First-principles data

PBEsol run on trigonal Al2Fe7 (P-3m1, trigonal) finished: resistivity at 300 K (a) = 29 μΩ cm, resistivity at 300 K (c) = 21 μΩ cm
r2SCAN run on LaMg6Zn6 (Immm) finished: resistivity at 300 K (a) = 8.0 μΩ cm, resistivity at 300 K (b) = 15 μΩ cm, resistivity at 300 K (c) = 20 μΩ cm
r2SCAN run on Y3Mg7Ru (P63/mmc) finished: resistivity at 300 K (a) = 40 μΩ cm, resistivity at 300 K (c) = 30 μΩ cm
PBEsol + SOC run on hexagonal GaHf2N (P63/mmc, hexagonal) finished: resistivity at 300 K (a) = 22 μΩ cm, resistivity at 300 K (c) = 33 μΩ cm
PBEsol + SOC run on hexagonal Au2Th (P6/mmm, hexagonal) finished: resistivity at 300 K (a) = 24 μΩ cm, resistivity at 300 K (c) = 18 μΩ cm
r2SCAN run on Nb2Ni (I4/mcm) finished: resistivity at 300 K (a) = 67 μΩ cm, resistivity at 300 K (c) = 46 μΩ cm
r2SCAN run on tetragonal ZnHf2 (I4/mmm, tetragonal) finished: resistivity at 300 K (a) = 26 μΩ cm, resistivity at 300 K (c) = 49 μΩ cm
r2SCAN run on tetragonal SnZrTe (P4/nmm, tetragonal) finished: resistivity at 300 K (a) = 23 μΩ cm, resistivity at 300 K (c) = 220 μΩ cm
r2SCAN run on hexagonal PtBa (P63/mmc, hexagonal) finished: resistivity at 300 K (a) = 29 μΩ cm, resistivity at 300 K (c) = 26 μΩ cm
r2SCAN run on orthorhombic RhZrSi (Pnma, orthorhombic) finished: resistivity at 300 K (a) = 100 μΩ cm, resistivity at 300 K (b) = 70 μΩ cm, resistivity at 300 K (c) = 62 μΩ cm
PBEsol run on tetragonal CuMnAs (P4/nmm, tetragonal) finished: resistivity at 300 K (a) = 31 μΩ cm, resistivity at 300 K (c) = 35 μΩ cm [experiment: CuMnAs (P4/nmm): resistivity = 160 μΩ cm (film, in the basal plane, 300 K, dc transport)]
PBEsol + SOC run on SrPtAs (P63/mmc) finished: resistivity at 300 K (a) = 32 μΩ cm, resistivity at 300 K (c) = 680 μΩ cm
r2SCAN run on tetragonal Ga2Hf (I41/amd, tetragonal) finished: resistivity at 300 K (a) = 20 μΩ cm, resistivity at 300 K (c) = 33 μΩ cm
r2SCAN run on orthorhombic Zr3GeN (Cmcm, orthorhombic) finished: resistivity at 300 K (a) = 20 μΩ cm, resistivity at 300 K (b) = 80 μΩ cm, resistivity at 300 K (c) = 53 μΩ cm
r2SCAN run on hexagonal Pd2Ge finished: resistivity at 300 K (a) = 18 μΩ cm, resistivity at 300 K (c) = 14 μΩ cm
r2SCAN run on tetragonal Rh4Mg3Si (I4/mmm, tetragonal) finished: resistivity at 300 K (a) = 4.6 μΩ cm, resistivity at 300 K (c) = 4.9 μΩ cm